DFT results

Within GGA-PBEsol, AlInO3 in R3m, no. 160 (under biaxial strain of -2.4% in the (0001) plane) is found to have a mean electron mass of 0.28 electron masses.
rock-salt calcium monotelluride (biaxially strained by +2% in the (001) plane, cell otherwise fixed) was studied in GGA-PBEsol, where its energy relative to the unstrained cell equals 7.728 meV/atom and its mean in-plane stress, positive in tension equals 1.899 GPa.
K3OI in Pm-3m, no. 221 was studied in PBEsol+D3(BJ), where its hole mass (harmonic mean over directions) equals 1.165 m_e.
Within r²SCAN, Cu2La in P6/mmm, no. 191 is found to have a density of states within about 0.2 eV of the Fermi level of 0.585 states/eV per atom, a mean Fermi velocity of 5.695 10⁵ m/s, a Drude plasma energy (mean over directions) of 5.259 eV, a Drude plasma energy (in the basal plane) of 5.643 eV, a Drude plasma energy (along c) of 4.391 eV and a resistivity times mean free path, ρλ (mean over directions) of 11.35 10⁻¹⁶ Ω m².
Within GGA-PBE, Al2InNAs2 in I-4m2, no. 119 (under biaxial strain of -1% in the (001) plane) is found to have an energy relative to the unstrained cell of 1.557 meV/atom and a mean in-plane stress, positive in tension of -1.268 GPa.
TiSiO4 (titanium orthosilicate) in I-4m2, no. 119 (uniaxially strained by +2.4% along [110]) was studied in HSE06, where its calculated smallest direct gap equals 3.846 eV.
ZrSiO in P4/nmm, no. 129 was studied in PET-OMAD-S (machine-learned potential), where its volume equals 13.0 Å³ per atom.
In experiments on unstrained SiC (F-43m), the volume is 10.35 Å³/atom (diffraction). Within LDA, 3C-carborundum in F-43m, no. 216 (uniaxially strained by +1% along [110]) is found to have a volume of 10.1 Å³ per atom.
Within PET-OMAD-S (machine-learned potential), GaBPSb in P3m1, no. 156 (under biaxial strain of +2% in the (0001) plane) is found to have a volume of 19.6 Å³ per atom.
Within GGA-PBEsol, GaInN2 in P3m1, no. 156 (under biaxial strain of -1% in the (0001) plane) is found to have a strain normal to the (0001) plane of 0.604 %.
InGaAsSb in P4mm was studied in GGA-PBEsol, where its density of states within about 0.2 eV of the Fermi level equals 0.367 states/eV per atom and its mean Fermi velocity equals 8.177 10⁵ m/s.
Ga3Sr3Si2GeH3 in R3, no. 146 was studied in PET-OMAD-S (machine-learned potential), where its energy of formation equals -0.49 eV per atom.
In the lab, VSe (P63/mmc) shows a = 3.66, c = 5.95 Å (NiAs type, 298 K). VSe (vanadium(II) selenide) in P63/mmc, no. 194 was studied in GGA-PBEsol (remark: not the ground state), where its density equals 6.485 g/cm³, its mean distance to the nearest neighbour equals 2.553 Å, its lattice constant a equals 3.655 Å, its lattice constant c equals 5.750 Å and its mean distance from the V site to its 8 nearest neighbours equals 2.634 Å.
Within GGA-PBEsol, VTa2B6 in R-3m, no. 166 is found to have a density of states within about 0.4 eV of the Fermi level of 0.390 states/eV per atom, a shear modulus (Hill average) of 221.8 GPa, a Young's modulus (Hill average) of 537.3 GPa, a highest zone-centre vibration of the computed cell of 879.3 cm⁻¹, an energy of mixing from TaB2 and VB2 in the P6/mmm structure of 14.52 meV/atom and a Poisson's ratio (Hill average) of 0.211.
In experiments on unstrained LiNbO2 (P63/mmc), the volume is 9.66 Å³/atom (diffraction). lithium niobite (LiNbO2) (under biaxial strain of -1.5% in the (0001) plane) was studied in LDA, where its volume equals 8.9 Å³ per atom.
Within PET-MAD-S 1.6 (machine-learned potential), Ca2SO in P4/mmm, no. 123 is found to have a volume of 19.0 Å³ per atom.